DFT results

| crystal | space group | system | method | remark | result | expt. |
|---|---|---|---|---|---|---|
| Cd6SeS5 | P31m | - | DFT (PBEsol) | - | m<sub>h</sub>* (harmonic average over directions) 0.290 m₀; Hill shear modulus 16.90 GPa; E<sub>Hill</sub> 46.31 GPa; ω<sub>max</sub>(Γ) of the simulation cell 291.4 cm-1; E<sub>mix</sub> (ref. CdSe and CdS, both P63mc) 1.888 meV/atom; ν<sub>H</sub> 0.370 | - |
| rhombohedral AgCrS<sub>2</sub> | R3m | - | r2SCAN meta-GGA | - | largest local magnetic moment (spin contribution) 3.048 μ_B | ordered moment = 2.66 μB (for Cr, at 1.5 K, by neutron diffraction, on a powder) |
| thortveitite-type As<sub>2</sub>Mg<sub>2</sub>O<sub>7</sub> (1 1 0) | - | 10.4 Å thick layer | DFT (PBE) | - | average distance from each atom to its closest neighbor 1.765 Å; film thickness t from the outermost nuclear positions 9.589 Å; shortest nearest-neighbor distance 1.686 Å | - |
| orthorhombic PbS<sub>2</sub>Sn | Amm2 | - | PET-OMAD-S (machine-learned potential) | - | mean atomic volume 24.0 Å³/atom | - |
| MoP | P-6m2 | (11-20) surface, 9.7 Å film | optB88-vdW | - | density of states within about 0.2 eV of the Fermi energy 0.904 states/eV per atom | - |
| Ge3Si3N8 | R-3m | neutral Si-on-Ge antisite, 28-atom cell, from the pure elements | DFT (PBE) | - | formation energy E<sub>f</sub> -2.53 eV | - |
| InP (1 1 0) | - | 12.5 Å thick layer | r2SCAN meta-GGA | - | computed smallest valence-to-conduction band gap at the same k-point 1.493 eV | bulk InP (cubic (-43m), F-43m): band gap = 1.35 eV |
| orthorhombic NiPdSi<sub>2</sub> (1 1 0) | Pmm2 | 9.1 Å thick layer | DFT (PBEsol) | - | density of states within about 0.2 eV of the Fermi energy 0.257 states/eV per atom | - |
| monoclinic Cd<sub>4</sub>ClIP<sub>6</sub> | C2 | - | DFT (PBE) | - | m<sub>h</sub>* (harmonic average over directions) 0.516 m₀; Hill shear modulus 23.85 GPa; E<sub>Hill</sub> 60.30 GPa; ω<sub>max</sub>(Γ) of the simulation cell 449.8 cm-1; E<sub>mix</sub> (ref. Cd<sub>2</sub>P<sub>3</sub>Cl and Cd<sub>2</sub>P<sub>3</sub>I, both C2/c) 2.853 meV/atom; ν<sub>H</sub> 0.264 | - |
| orthorhombic TiW (0 1 0) | Cmmm | 13.7 Å thick layer | DFT (PBEsol) | doubtful: it includes the strain energy of another functional's geometry | surface energy per unit area 2.67 J/m² | - |
| w-BN | P63mc | (11-20) surface, 12.7 Å film | HSE06@PBE | - | computed smallest valence-to-conduction band gap at the same k-point 5.770 eV | BN (hexagonal (layered), P63/mmc): smallest direct gap = 6.42 eV (film, 300 K, photocurrent excitation spectroscopy) |
| triclinic As<sub>5</sub>Ga<sub>6</sub>Sb | P1 | neutral antimony-on-arsenic antisite (site 3 of 5), 24-atom supercell, elemental reference states | r2SCAN meta-GGA | - | formation energy E<sub>f</sub> 0.61 eV | - |
| monoclinic Al<sub>2</sub>As<sub>5</sub>B<sub>3</sub> (1 0 0) | C2 | 8.2 Å thick layer | HSE06@PBE | - | computed VBM–CBM gap 1.25 eV | - |
| cubic CrMo<sub>3</sub> | Fm-3m | - | DFT (PBE) | - | ν<sub>H</sub> 0.301; v<sub>L</sub> (polycrystal) 6.572 km s⁻¹; polycrystalline shear wave velocity 3.507 km s⁻¹; Debye temperature from elastic constants 474.9 K | - |
| tetragonal BrIKRb (1 1 0) | P4/mmm | 14.1 Å thick layer | DFT (PBE) | - | conduction band minimum below the vacuum level 1.77 eV | - |
| tetragonal NiS (1 0 1) | P4<sub>2</sub>/mmc | 14.2 Å thick layer | DFT (PBEsol) | - | surface energy per unit area 0.65 J/m² | - |